DFT results

At the HSE level, CoV intermetallic (No. 221) shows a magnetic moment of 1.01 μB/atom.

At the AM05 level, CoRh<sub>2</sub>Pd intermetallic (No. 119) shows a magnetic moment of 0.66 μB/atom.

At the SOGGA level, MgCrO<sub>2</sub> (magnesium chromium oxide) (No. 123) (remark: not the ground state) shows a magnetic moment of 0.91 μB/atom.

According to AM05, FeRu<sub>2</sub>Al intermetallic (No. 166) has a magnetic moment of 0.00 μB/atom.

At the WC level, CoAuCu intermetallic (No. 156) shows a magnetic moment of 0.57 μB/atom.

According to r2SCAN+rVV10, Ti<sub>3</sub>Zr intermetallic (No. 65) (same cell size and shape as Sc<sub>3</sub>Zr) (remark: doubtful) has a magnetic moment of 0.24 μB/atom.

According to vdW-DF-cx, LiMgPdSn-type VFeCoSi has a magnetic moment of 0.48 μB/atom. As measured, VFeCoSi (alloy, Fm-3m) has a saturation moment per atom of 0.525 μB (film, 10 K, saturation magnetisation).

According to OFR2, L12 FePd<sub>3</sub> (No. 221) (under biaxial strain of +4.5% in the (110) plane) has a magnetic moment of 1.07 μB/atom. Experiment gives unstrained FePd3 (Cu3Au type (L1_2), Pm-3m) a saturation moment per atom of 0.975 μB.

At the GGA-PBEsol level, NdSeF (No. 67) (same cell size and shape as NdTeF) shows a magnetic moment of 0.00 μB/atom.

At the GGA-PBEsol level, Mn<sub>2</sub>CoSn intermetallic (No. 216) (remark: doubtful) shows a magnetic moment of 0.75 μB/atom. As measured, Mn2CoSn (F-43m) has a saturation moment per atom of 0.745 μB (polycrystal, 5 K, SQUID).

At the r²SCAN level, Li<sub>2</sub>ReBr<sub>6</sub> (lithium rhenium bromide) (No. 148) (remark: not the ground state) shows a magnetic moment of 0.33 μB/atom.

According to r²SCAN, B2 NiMn (+1.5% strain applied along the [111] axis) has a magnetic moment of 2.42 μB/atom.